DFT (PBE) run on ordered Mg0.5Zn0.5Br2, nanosheet, at the lattice parameters of MgCdBr4 finished: electron affinity χ = 3.56 eV
DFT (PBE) run on FeB-type TiSi in Pnma, -2.4% uniaxial strain along [010] finished: unit cell dimension a = 6.608 angstrom, unit-cell parameter b = 3.559 angstrom, lattice parameter c = 5.024 angstrom, theoretical density = 4.269 g/cm^3, mean nearest-neighbour distance = 2.474 angstrom, d_min(Si–first shell) = 2.384 angstrom [experiment: TiSi (Pnma): a = 6.55, b = 3.64, c = 4.99 Å (published cell of synthetic TiSi, on the paper's own axes); unstrained TiSi (orthorhombic, Pnma): density 4.24 g/cm³]
GW (G₀W₀@PBE) run on LaYAl2O6 in Imm2, No. 44 finished: computed direct band gap = 6.072 eV
DFT-LDA run on Pt3S2Se4 in C2/m, No. 12, uniaxial strain ε = -0.8% along [010] finished: density of electronic states g(E) within roughly 0.2 eV on either side of the Fermi level = 0.162 states/eV per atom
MACE-MPA-0+D3(BJ) (machine-learned potential) run on MgSn3O4 in P4mm, No. 99 (remark: without LO-TO splitting) finished: top zone-centre optical mode = 613 cm-1
PBE+U run on Fe5BiO8 in R-3m, No. 166 finished: formation energy = -1.56 eV/atom
DFT (PBE) run on ordered Ga0.5Al0.5N in P3m1, No. 156, (0001)-plane biaxial strain: +1.5% finished: unit cell dimension a = 3.220 angstrom, lattice parameter c = 5.110 angstrom, theoretical density = 4.512 g/cm^3, mean nearest-neighbour distance = 1.934 angstrom, d_min(Al–first shell) = 1.913 angstrom, distance from Al to its farthest first-shell neighbor = 1.941 angstrom
DFT (PBEsol) run on ordered Sn0.6Ge0.3Si0.1 in R3m, No. 160 (remark: doubtful: it includes the strain energy of another functional's geometry) finished: formation energy = 0.11 eV/atom
GFN1-xTB (tight binding) run on In5AlN6 in P3m1, No. 156, (0001)-plane biaxial strain: +1.5% finished: strain energy = 3.048 meV atom⁻¹, avg. in-plane stress (+ = tension) = 1.933 GPa
DFT (PBE) run on CaOsO3 in I4/mcm, No. 140, uniaxial strain ε = +2.25% along [110] finished: unit cell dimension a = 5.659 angstrom, lattice parameter c = 7.611 angstrom, theoretical density = 7.588 g/cm^3, mean nearest-neighbour distance = 2.069 angstrom, d_min(Ca–first shell) = 2.378 angstrom, distance from Ca to its farthest first-shell neighbor = 2.378 angstrom
DFT (PBEsol) run on BeLu2P2S in P-6m2, No. 187 finished: effective mass of electrons = 0.55 mₑ
DFT (r2SCAN) run on ErNi4Ag in F-43m, No. 216, (001)-plane biaxial strain: -0.5% finished: computed bandgap energy = 0.00 eV
DFT (r2SCAN) run on W2Mo in Fmmm, No. 69, uniaxial strain ε = +1.5% along [010] finished: density of electronic states g(E) within roughly 0.2 eV on either side of the Fermi level = 0.444 states/eV per atom, ⟨vF⟩ = 7.865 10⁵ m/s, uniaxial stress σ (positive in tension) = 6.045 GPa
DFT (PBE) run on Pd3GaBiS2 in R-3m, No. 166, (10-10)-plane biaxial strain: +3% finished: volume per atom = 20.0 Å³ per atom
MACE-MPA-0 (machine-learned potential) run on In2GaAlO6 in P-6m2, +1% biaxial strain in the (0001) plane, other dimensions held finished: strain energy = 2.758 meV atom⁻¹, avg. in-plane stress (+ = tension) = 3.716 GPa
r²SCAN+D3(BJ) run on Bi3SbTe6 in Pm, No. 6, uniaxial strain ε = -2.4% along [100] finished: distance from Sb to its farthest first-shell neighbor = 3.236 angstrom, strain averaged over the two transverse directions = 0.809 %